Simulation summary

1. monoclinic ordered Mg0.5Cd0.25Hg0.25S0.75Se0.25 (space group No. 6): GGA-PBEsol electron effective mass m* 0.16 m₀
2. rhombohedral LaGaSe2 (space group No. 166): HSE theoretical lowest direct bandgap 2.284 eV
3. TiVGe2Si2 (space group F222): GGA-PBEsol resistivity ρ at 300 K 16.4 micro-ohm cm
4. SrLa2ZrO6 (space group R-3): r²SCAN E_f -3.55 eV/atom
5. orthorhombic PdAgO2 (space group No. 47): r²SCAN (remark: without LO-TO splitting) maximum zone-center phonon frequency (no LO-TO splitting) 545 cm⁻¹
6. hexagonal Pd2Cu3In (space group No. 189): AM05 V/N 14.1 Å³/atom
7. rhombohedral ordered Hg0.8Zn0.2S0.4Te0.6 (space group No. 160): r²SCAN E_f -0.25 eV/atom
8. rhombohedral ordered In0.6Al0.4P0.4Sb0.6 (space group No. 160): DFT-LDA V/N 27.9 Å³/atom
9. trigonal SrMg2AsP (space group No. 156), superlattice with 1/1 periodicity: GGA-PBEsol direction-averaged optical dielectric constant 8.484, mean κ_lat (T = 300 K) 6.116 W/m·K, 300 K lattice thermal conductivity (LTC) transverse to the c axis 6.586 W/m·K, lattice thermal conductivity in the c direction at 300 K 5.176 W/m·K, isotopically pure lattice thermal conductivity κ_pure at 300 K, averaged over x, y and z 6.181 W/m·K, directionally averaged long-wavelength refractive index 2.913
10. spinel MgV2O4 (space group No. 227), (001) biaxial strain, ε = +1%: r2SCAN-L (remark: not the ground state) near-Fermi-level density of states (DOS, window half-width ≈ 0.4 eV) 0.524 states/eV per atom, spin polarization around the Fermi energy 97.10 %, largest local magnetic moment (spin contribution) 1.827 Bohr magnetons; vs experimental value: MgV2O4 (Fd-3m): ordered moment = 0.47 μB (for V, the component along c, at a low temperature, by neutron diffraction, on a single crystal)
11. rhombohedral MgMn2Zn4O7 (space group No. 160), lattice fixed to that of MgCd2Zn4O7: HSE03 net magnetization 0.71 Bohr magnetons per atom
12. tetragonal ZrPd2 (space group No. 139), lattice fixed to that of TiPd2: WC (remark: doubtful) Fermi velocity averaged over the Fermi surface 4.073 10⁵ m/s